First-principles data

compound, space group, system, functional, remark, volume per atom [A^3/atom], experiment
SnO2, "P3_221, no. 154", -, LDA+U, -, 14.4, SnO2 (P42/mnm): volume 11.92 Å³/atom (diffraction)
GaSrPO, "P3m1, no. 156", -, PBEsol, -, 19.3, -
ordered In0.4Al0.6P, "I-4m2, no. 119", at a pressure of 1 GPa, r²SCAN, -, 22.2, -
Cd3Hg2Zn3S8, P3m1, -, HSE06, -, 23.5, -
Ti2PbBaO6, "P4mm, no. 99", -, PBEsol, -, 12.4, -
ordered Sn0.5Ge0.5, "P-3m1, no. 164", at a pressure of 2 GPa, vdW-DF3-opt1, -, 27.4, -
MoMgSe4, "C2/c, no. 15", -3% isotropic strain within the (010) plane, r2SCAN+rVV10, -, 23.9, -
AgCuMn2O4, P-6m2, -, PBEsol, not the ground state, 11.6, -
Ga3CdCa, "I-4m2, no. 119", -, PET-MAD-S 1.6 (machine-learned potential), -, 20.9, -
hexagonal close-packed Al, -, -, CHGNet 0.3.0 (machine-learned potential), -, 16.6, Al (Fm-3m): volume 16.60 Å³/atom (diffraction)
CaMoO4, P21/c, -, PBEsol, -, 33.0, CaMoO4 (I41/a): volume 12.98 Å³/atom (diffraction)
SnLa, "Cmcm, no. 63", -, r²SCAN, -, 32.3, -